Calculated properties

H-type La2Si2O7 [No. 2], +1.5% uniaxial deformation along [010]
functional: DFT-r2SCAN
average volume per atom: 13.4 Å3/atom
experimental value: unstrained La2Si2O7 (P-1): volume = 13.17 Å³/atom (diffraction)

Mo2Se [P-3m1]
functional: r²SCAN+rVV10
average volume per atom: 16.5 Å3/atom

BeSnGe2P4 [No. 82]
functional: DFT-PBEsol
average volume per atom: 20.5 Å3/atom

Mo2IrNiSi2 [F-43m], at 8 GPa
functional: DFT-PBEsol
average volume per atom: 14.7 Å3/atom

Rb2Sc2Bi2S [No. 139]
functional: DFT-r2SCAN
average volume per atom: 33.4 Å3/atom

ordered Mg0.25Cd0.25Zn0.5O [No. 160], -1% uniaxial deformation along [0001]
functional: MACE-MPA-0 (machine-learned potential)
average volume per atom: 13.4 Å3/atom

SrPbMo2O8 [No. 82], -0.8% uniaxial deformation along [001]
functional: OFR2
average volume per atom: 14.5 Å3/atom

Ag2In4BiSbTe4 [No. 21]
functional: DFT (LDA)
average volume per atom: 33.2 Å3/atom

ordered PbS0.25Se0.5Te0.25 [No. 160]
functional: DFT (LDA)
average volume per atom: 28.1 Å3/atom

Sc8HfP6 [No. 148], at 1.5 GPa
functional: DFT-PBEsol
average volume per atom: 19.4 Å3/atom

MgSe2 [No. 15]
functional: r²SCAN-L
remark: doubtful
average volume per atom: 24.6 Å3/atom

monoclinic AgCNS, +3% uniaxial deformation along [100]
functional: DFT-r2SCAN
average volume per atom: 17.9 Å3/atom
experimental value: unstrained AgCNS (C2/c): volume = 18.00 Å³/atom (293 K, diffraction)

Fe3Co2PtNi2 [Fmmm]
functional: PET-OMat-S (machine-learned potential)
average volume per atom: 11.9 Å3/atom

TiMoTaC3 [No. 156], at 8 GPa
functional: PET-OMat-S (machine-learned potential)
average volume per atom: 10.4 Å3/atom

KNiCl3 [No. 221]
functional: DFT-HSE06
remark: not the ground state; doubtful
average volume per atom: 21.2 Å3/atom
experimental value: KNiCl3 (P63cm): volume = 23.80 Å³/atom (diffraction)

Ni2Fe2Co2Pd [No. 6], Pm-ordered, unlike-pair fraction 46%
functional: MACE-MPA-0 (machine-learned potential)
average volume per atom: 12.0 Å3/atom

1T-PdSe2
functional: DFT-PBEsol
average volume per atom: 19.2 Å3/atom
experimental value: PdSe2 (Pbca): volume = 21.20 Å³/atom (diffraction)

Y4Pt4Ga [No. 12]
functional: DFT-HSE06
average volume per atom: 21.7 Å3/atom

CrNi6P [No. 123]
functional: DFT-r2SCAN
average volume per atom: 10.8 Å3/atom

BaPb2Te3 [No. 164]
functional: DFT (LDA)
average volume per atom: 35.3 Å3/atom

Ca5Al4Sn [No. 123]
functional: MACE-MPA-0 (machine-learned potential)
average volume per atom: 25.9 Å3/atom

FeSi5 [I4/mcm]
functional: DFT-HSE06
average volume per atom: 12.8 Å3/atom

CaNiN [P4/mmm], -1.6% uniaxial strain along [001]
functional: DFT-r2SCAN
average volume per atom: 14.7 Å3/atom
experimental value: unstrained CaNiN (P42/mmc): volume = 14.98 Å³/atom (diffraction)

Nb6C5As [No. 162]
functional: SevenNet-0 (machine-learned potential)
average volume per atom: 12.6 Å3/atom

Y3Pd2In7 [No. 166]
functional: MACE-MPA-0 (machine-learned potential)
average volume per atom: 23.7 Å3/atom

Ba2CuO2F2 [No. 139], at 4 GPa
functional: DFT-PBEsol
average volume per atom: 15.0 Å3/atom

C4H4S2 [No. 4]
functional: r²SCAN+D3(BJ)
average volume per atom: 13.9 Å3/atom

Ba4CdO5 [No. 87]
functional: MACE-MPA-0 (machine-learned potential)
average volume per atom: 20.2 Å3/atom

Zr6SiSb2 [No. 189]
functional: DFT-HSE06
average volume per atom: 21.5 Å3/atom

Ru2NiCuAl2 [P4mm], at 5 GPa
functional: PET-MAD-S 1.6 (machine-learned potential)
average volume per atom: 12.3 Å3/atom

delafossite InAgO2 [R-3m]
functional: DFT-PBEsol
average volume per atom: 14.7 Å3/atom
experimental value: volume = 14.63 Å³/atom (diffraction)

CaZn2O3 [No. 156], at 12 GPa
functional: DFT (LDA)
average volume per atom: 11.9 Å3/atom